{"compound": "rubidium hexafluoroarsenate", "space_group": "R-3", "method": "GGA-PBE", "remark": "doubtful", "lattice constant c [Å]": 15.55}
{"compound": "AlTlH4", "space_group": "I4/mcm", "method": "GGA-PBE", "volume [Å³/atom]": 12.2}
{"compound": "Al4Ba", "space_group": "I4/mmm", "system": "at 2 GPa", "method": "PBE+SOC", "density of states within about 0.2 eV of the Fermi level [states/eV per atom]": 0.261}
{"compound": "Mo2S3Te", "system": "2D sheet, +3% biaxial strain in its plane", "method": "r²SCAN", "ionization energy [eV]": 5.46}
{"compound": "caesium lead iodide", "space_group": "P4/mbm", "system": "+2% biaxial strain in the (001) plane, other dimensions held", "method": "GGA-PBE", "mean distance to the nearest neighbour [Å]": 3.425, "shortest distance from I to its first shell of neighbours [Å]": 3.255, "longest distance from I to its first shell of neighbours [Å]": 3.272}
{"compound": "Sn4Cu2AuCo", "space_group": "P3m1", "method": "PET-OMat-S (machine-learned potential)", "remark": "without LO-TO splitting", "top optical phonon [cm-1]": 223}
{"compound": "VNb4C5", "space_group": "R-3m", "method": "r²SCAN", "volume [Å³/atom]": 10.8}
{"compound": "VAl", "space_group": "P-6m2", "system": "+0.75% biaxial strain in the (0001) plane", "method": "GGA-PBEsol", "volume [Å³/atom]": 14.3}
{"compound": "AlY2InN4", "space_group": "P3m1", "system": "P3m1 order with 10% unlike pairs", "method": "GGA-PBEsol", "density [g/cm³]": 5.081, "mean distance to the nearest neighbour [Å]": 2.086, "lattice constant a [Å]": 3.568, "lattice constant c [Å]": 22.27}
{"compound": "rhombohedral GeSe", "space_group": "R3m", "experiment": "GeSe (Pnma): formation enthalpy -50.3 kJ/mol, or -0.261 eV/atom (298.15 K, fluorine combustion calorimetry)", "method": "PET-OMat-S (machine-learned potential)", "remark": "doubtful: it includes the strain energy of another functional's geometry", "energy of formation [eV/atom]": -0.23}
{"compound": "SnPbSTe", "space_group": "C2/m", "system": "+0.5% uniaxial strain along [010]", "method": "GGA-PBE", "lattice constant a [Å]": 14.49, "lattice constant b [Å]": 4.413, "lattice constant c [Å]": 7.602, "density [g/cm³]": 6.737, "mean distance to the nearest neighbour [Å]": 3.015, "shortest distance from Sn to its first shell of neighbours [Å]": 2.901}
{"compound": "SnPbCsCl5", "space_group": "Fmmm", "method": "r²SCAN", "remark": "doubtful: it includes the strain energy of another functional's geometry", "energy of formation [eV/atom]": -1.54}
{"compound": "Ag7InS4", "space_group": "C2/m", "method": "DFT-LDA", "lowest optical phonon at the zone centre (negative if imaginary) [cm⁻¹]": 33.05}
{"compound": "Ti2LaLiO6", "space_group": "I-42m", "system": "at 9 GPa", "method": "PBEsol0", "theoretical band gap [eV]": 4.43}
{"compound": "FeAg5Ge2O8", "space_group": "C2", "method": "PBE+U", "volume [Å³/atom]": 15.2}
{"compound": "Ni2Ir4Ge3", "space_group": "Amm2", "method": "GGA-PBEsol", "theoretical band gap [eV]": 0.00}
{"compound": "CdZnS2", "space_group": "P3m1", "system": "on the lattice of CdZnSe2", "method": "GGA-PBEsol", "lowest optical phonon at the zone centre (negative if imaginary) [cm⁻¹]": 60.87}
{"compound": "orthorhombic tridymite (silicon dioxide)", "space_group": "C222_1", "system": "+1% uniaxial strain along [010]", "method": "PET-OMat-S (machine-learned potential)", "energy relative to the unstrained cell [meV/atom]": 0.312, "uniaxial stress, positive in tension [GPa]": 0.685}
{"compound": "beta-V2O5", "space_group": "P21/m", "experiment": "V2O5 (Pmmn): volume 12.91 Å³/atom (diffraction)", "method": "CHGNet 0.3.0+D3(BJ) (machine-learned potential)", "remark": "doubtful: it relaxed to a cell whose proportions differ from the given one's by over 8%", "volume [Å³/atom]": 11.2}
{"compound": "CuMgPCl", "space_group": "Pmm2", "system": "-1.5% uniaxial strain along [100]", "method": "GGA-PBE", "longest distance from P to its first shell of neighbours [Å]": 2.500, "mean transverse strain [%]": 0.188}
{"compound": "C14 Mn2Ti", "experiment": "volume 13.27 Å³/atom (diffraction)", "method": "GGA-PBE", "volume [Å³/atom]": 12.6}
{"compound": "HfRuNiSi2", "space_group": "I-4m2", "method": "GGA-PBE", "volume [Å³/atom]": 14.5}
{"compound": "monoclinic tungstic oxide", "space_group": "P2_1/c", "experiment": "electron mass 0.9 m_e (298 K, approximate value)", "method": "r²SCAN", "remark": "doubtful", "mean electron mass [m_e]": 0.45}
{"compound": "LiNaS2", "space_group": "P6_3/mmc", "system": "+1.6% uniaxial strain along [1-100]", "method": "GGA-PBEsol", "mean transverse strain [%]": -0.441}